Simulation summary

| Formula | Symmetry | Case | lab value | Method | Remark | Result |
|---|---|---|---|---|---|---|
| Ba4BiAsSb2O12 | I4/mmm | +2% uniaxial strain along [001], other dimensions held | - | PBEsol | - | density of states within about 0.4 eV of the Fermi energy 0.072 states/eV per atom; strain energy per atom 3.392 meV/atom; uniaxial stress σ (positive in tension) 3.846 GPa |
| TeSbBr | P-6m2, hexagonal | - | - | rev-vdW-DF2 | - | mean atomic volume 29 A^3/atom |
| BaPbTi2O6 | Pmm2, orthorhombic | - | - | r²SCAN | doubtful: it relaxed to a cell whose proportions differ from the given one's by over 8% | conduction-band effective mass 0.75 m₀ |
| In2AsSb | P3m1, trigonal | - | - | r²SCAN+D3(BJ) | doubtful: it includes the strain energy of another functional's geometry | ΔE_f -0.3 eV per atom |
| D019 YAl3 | P63/mmc, hexagonal | - | - | RPBE | - | density of states within about 0.2 eV of the Fermi energy 0.333 states/eV per atom |
| TiMo3N2 | Imm2, orthorhombic | - | - | PBE | - | lattice constant a 4.245 Å; b 4.263 Å; c-axis length 7.978 Å; calculated density 8.367 g/cc; average nearest-neighbor distance 2.089 Å; minimum first-shell coordination distance d_min of Mo 2.093 Å |
| Sr2ZrSnO6 | P4/mbm, tetragonal | - | - | r²SCAN | - | mean atomic volume 14 A^3/atom |
| CaCN2 | R-3m, rhombohedral | +2.4% uniaxial strain along [11-20] | unstrained CaCN2 (R-3m): highest zone-centre phonon 2031 cm⁻¹ (powder, IR absorption) | PBE | without LO-TO splitting | ω_max(Γ) 2044 cm⁻¹ |
| In4P2AsSb | P-4m2, tetragonal | +1.5% biaxial strain in the (001) plane, other dimensions held | - | HSE06 | - | calculated direct band gap 0.290 eV |
| SiSe2 | P63/mmc | - | SiSe2 (phase not stated): formation enthalpy -177.6 kJ/mol, or -0.6136 eV/atom (single crystal, 298.15 K, fluorine combustion calorimetry) | rev-vdW-DF2 | - | ΔE_f 0.0 eV per atom |
| Ga3PAs2 | Imm2, orthorhombic | - | - | PBE | - | lattice constant a 4.005 Å; b 12.01 Å; c-axis length 5.662 Å; calculated density 4.754 g/cc; average nearest-neighbor distance 2.421 Å; minimum first-shell coordination distance d_min of As 2.473 Å |
| YCd | Pm-3m | - | volume 25.72 Å³/atom (diffraction) | r²SCAN | - | mean atomic volume 26 A^3/atom |
| CuSiO3 | Pmn21 | - | CuSiO3 (R-3): volume 15.50 Å³/atom (diffraction) | PBE | - | mean atomic volume 14 A^3/atom |
| Mn6PtNiN2 | P4/mmm | -1.2% biaxial strain in the (001) plane | - | LDA | - | mean atomic volume 10 A^3/atom |
| NiO | - | freestanding sheet | - | HSE06 | - | maximum local spin moment 0.000 μ_B |
| SiGe | P63/mmc, hexagonal | - | - | PBEsol | doubtful: it includes the strain energy of another functional's geometry | E − E(Pm) 251.8 meV/atom |
| In2SbBr | - | freestanding sheet | - | vdW-DF-C09 | - | conduction-band effective mass 0.36 m₀ |
| 10H-SiC | P3m1 | +1% uniaxial strain along [0001] | unstrained SiC (cubic, F-43m): smallest direct gap 6.0 eV (300 K) | PBEsol | - | calculated direct band gap 3.003 eV |
| Hf2NbO6 | P-3m1, trigonal | -3% biaxial strain in the (0001) plane | - | MACE-MPA-0 (machine-learned potential) | - | mean atomic volume 11 A^3/atom |
| Hf2ZrS6 | R-3 | +1% biaxial strain in the (0001) plane | - | GW (G0W0@PBE) | - | calculated direct band gap 2.349 eV |
| ScGe2NbO6 | Amm2, orthorhombic | -1% biaxial strain in the (001) plane | - | PBEsol | - | strain energy per atom 1.740 meV/atom; average in-plane stress (σ_xx + σ_yy)/2 (tensile > 0) -2.074 GPa |
| TiO2 | Pbcn | on the lattice of GeO2 | unstrained TiO2 (phase not stated): transverse speed of sound 5.15 km/s (isotropic average); unstrained TiO2 (rutile, P42/mnm): shear modulus 111.5 GPa (polycrystal, 298 K), Poisson's ratio 0.28, longitudinal speed of sound 9.253 km/s (single crystal, 298 K, Hill average from single-crystal constants, ultrasonic pulse), Debye temperature 780 K (low-temperature limit); unstrained TiO2 (tetragonal): Young's modulus 287 GPa (polycrystal, 293 K) | PET-OMat-S (machine-learned potential) | - | G_H 89.62 GPa; VRH-averaged elastic modulus E 244.2 GPa; Poisson's ratio (Voigt–Reuss–Hill average) 0.362; speed of sound (longitudinal, polycrystalline) 9.472 km s⁻¹; transverse acoustic velocity v_T in polycrystalline form 4.399 km s⁻¹; Debye temperature derived from elastic moduli 695.3 K |
| CaTiO3 | Pm-3m, cubic | on the lattice of PbTiO3 | unstrained CaTiO3 (orthorhombic perovskite, Pnma): smallest direct gap 3.5 eV (Gamma-Gamma, approximate) | PBE | - | calculated direct band gap 2.334 eV |
| Ag3In3Bi2 | Pm, monoclinic | at 6 GPa | - | PBE+D3 | - | density of states within about 0.2 eV of the Fermi energy 0.362 states/eV per atom |